NaCl-type lanthanum monotelluride
functional: r2SCAN
cell volume per atom: 34.2 Å³ per atom
measured: volume 33.32 Å³/atom (diffraction)